PBE gives Ba<sub>2</sub>NbO<sub>6</sub>Ti (#123) (under uniaxial strain of -1% in the [100] direction) a volume per atom of 13.6 Å^3/atom.
PET-OMat-S (machine-learned potential) predicts that gamma-triphosphorus pentanitride has a volume per atom of 9.7 Å^3/atom. When P3N5 (Imm2) is measured, the volume is 9.25 Å³/atom (diffraction).
r2SCAN gives HgZn2SeTe2 (P3m1) a volume per atom of 28.9 Å^3/atom.
PBEsol gives Ni<sub>2</sub>Si<sub>2</sub>Y (#139) (at a pressure of 2 GPa) a volume per atom of 14.4 Å^3/atom. In the lab, Ni2Si2Y (I4/mmm) at ambient pressure shows a volume of 14.97 Å³/atom (diffraction).
PBE predicts that Ge<sub>3</sub>P<sub>8</sub>Si<sub>3</sub> (#6) has a volume per atom of 22.0 Å^3/atom.
PET-OMat-S (machine-learned potential) gives SrZrSe3 (P63/mmc) (at 2 GPa) a volume per atom of 26.5 Å^3/atom.
PBE predicts that CuNi<sub>2</sub>Pt (#187) has a volume per atom of 12.7 Å^3/atom.
LDA gives zirconium silicon sulfide (#129) a volume per atom of 16.2 Å^3/atom. As measured, it has a volume of 16.86 Å³/atom (diffraction).